Calculated properties

Crystal  Space group  System  experiment  Theory  Remark  Volume per atom [A^3/atom]
Sc4Mn7Al  P-3m1, trigonal  -  -  PBEsol  -  13.8
Al3PBiSb  P3m1, trigonal  -  -  PBEsol  -  27.3
La2BiF2Cl  P4mm, tetragonal  -  -  r2SCAN  -  22.8
Mg3SeTe2  P-3m1, trigonal  -  -  AM05  -  24.4
Hf2TiMoN4  P4mm  at 3 GPa  -  PBE  -  10.8
Pd2MnNiO4  P2/m  -  -  SevenNet-0 (machine-learned potential)  -  12.0
NaAg2SbTe4  I-42m, tetragonal  -  -  LDA  -  33.6
4H-ZnS  -  started as P63mc (form 2)  volume 19.81 Å³/atom (4-layer polytype, diffraction)  PET-MAD-S 1.6 (machine-learned potential)  -  19.6
TiMoIrAg  Pmm2, orthorhombic  -  -  PET-OMat-S (machine-learned potential)  -  15.7
BaMgHfZrO6  Pmmm, orthorhombic  -  -  PBEsol  -  13.9
BaMn2Sb2  I4/mmm, tetragonal  -2.4% uniaxial strain along [110]  -  PBEsol  not the ground state  24.6
AlNbO4  P-4m2, tetragonal  at 12 GPa  -  PET-OMat-S (machine-learned potential)  -  9.6
ordered Hf0.75Zr0.25O2  P-1, triclinic  -  -  PBE  -  11.4
ordered GaTe0.25Se0.75  P3m1, trigonal  -1% biaxial strain in the (0001) plane  -  RPBE+D3  -  26.6
h-MgO  P63/mmc  started as P63/mmc  MgO (Fm-3m): volume 9.34 Å³/atom (296 K, diffraction)  rigid-ion Morse (force field)  -  11.3
FeCuIr4Se8  F-43m, cubic  +0.5% uniaxial strain along [001]  -  PBE  not the ground state  20.4
fluorite-type CoSi2  Fm-3m, cubic  -  volume 12.87 Å³/atom (diffraction)  PET-OMAD-S (machine-learned potential)  -  12.5
ZrTiSe2Te2  P2/m, monoclinic  -  -  PBE+D3(BJ)  -  24.6
Sn2HfGeSi2N8  Cm, monoclinic  -  -  SevenNet-0+D3(BJ) (machine-learned potential)  -  11.1
CaHgIn10  P6/mmm, hexagonal  -  -  r2SCAN  -  28.7
CsGaOSe  Pmm2, orthorhombic  at 1.5 GPa  -  LDA  -  23.7
MnPtNi6  P4/mmm, tetragonal  -  -  revPBE  -  12.1
In4GaAsSb4  R-3m, rhombohedral  -  -  PET-OMAD-S (machine-learned potential)  -  25.5
GeSi2  P-3m1, trigonal  +3.6% biaxial strain in the (0001) plane  -  MACE-MPA-0 (machine-learned potential)  -  22.5